First-principles data

With PET-OMAD-S (machine-learned potential), we obtain for Cs3YBr6 in Fm-3m a formation energy of -1.95 eV/atom.
Calculations on BrNNi$_2$ in P3m1, #156 (15 GPa) with DFT-PBEsol yield a volume of 12.4 Å³/atom.
Calculations on h-BN in P63/mmc (+2% biaxial strain in the (0001) plane, other dimensions held) with GFN1-xTB (tight binding) (remark: doubtful) yield a hole mass (harmonic mean over directions) of 1.302 m_e.
Calculations on C$_3$TaVW in P3m1, #156 with DFT-PBE (remark: doubtful: it includes the strain energy of another functional's geometry) yield a formation energy of -0.30 eV/atom.
Calculations on B2 nickel monoaluminide (12 GPa) with DFT (r2SCAN) yield a calculated band gap of 0.00 eV. Measurements on NiAl (CsCl structure, Pm-3m) at ambient pressure find a band gap of 0 eV (metallic, no gap).
Calculations on beta-gallium(III) selenide with HSE06@PBE yield a calculated band gap of 1.98 eV. Experimentally, it has a band gap of 2.04 eV (β, 77 K, indirect, electroabsorption).
Calculations on RbCdF3 in Pm-3m with DFT-PBE yield a static dielectric constant of 15.6.
Calculations on niobium pentoxide (Nb$_2$O$_5$) in Pbam, #55 (10 GPa) with DFT-PBEsol yield a volume of 11.6 Å³/atom. In the lab, Nb2O5 (C2/c) at ambient pressure shows a volume of 11.91 Å³/atom (diffraction).
Calculations on chromium nitride (CrN) in I4/mmm, #139 (-4.5% (001) biaxial strain, out-of-plane dimension fixed) with DFT-PBEsol yield a net magnetic moment of 0.00 μB/atom.
Calculations on MgInB2C2 in Pmm2 with DFT (LDA) yield a calculated band gap of 0.00 eV.
With SevenNet-0 (machine-learned potential), we obtain for Sr2MnO4 in I4/mmm (remark: not the ground state) a volume of 13.4 Å³/atom. As measured, it has a volume of 12.80 Å³/atom (diffraction).
With HSE06@PBE, we obtain for O$_4$PbSi in I4$_1$md, #109 a calculated smallest direct gap of 1.990 eV.